First-principles data

| formula | symmetry | system | method | result | lab value |
|---|---|---|---|---|---|
| cubic Co7 Ti1 | Fm-3m, cubic | - | GGA-PBEsol | elastic stiffness c44 152.8 GPa; largest atomic spin magnetic moment 1.462 Bohr magnetons; Poisson's ratio (Voigt–Reuss–Hill average) 0.295; isotropic aggregate VP 6.345 km s⁻¹; polycrystalline shear wave velocity 3.420 km s⁻¹; Debye temperature from elastic constants 514.7 K | - |
| wurtzite BeO | P63mc | -0.75% biaxial strain in the (11-20) plane | r²SCAN | mean atomic volume 7 Å³ per atom | unstrained BeO (P63mc): volume = 6.90 Å³/atom (diffraction) |
| orthorhombic Be1 Hg1 Te3 Zn1 | Imm2, orthorhombic | - | HSE12s | theoretical bandgap 1.7 eV | - |
| monoclinic Ni1 O6 Zn5 | C2/m, monoclinic | +1.5% [100]/[010] shear strain | HSE | largest atomic spin magnetic moment 1.733 Bohr magnetons; total energy per atom referenced to zero strain 0.575 meV per atom; shearing stress 1.273 GPa | - |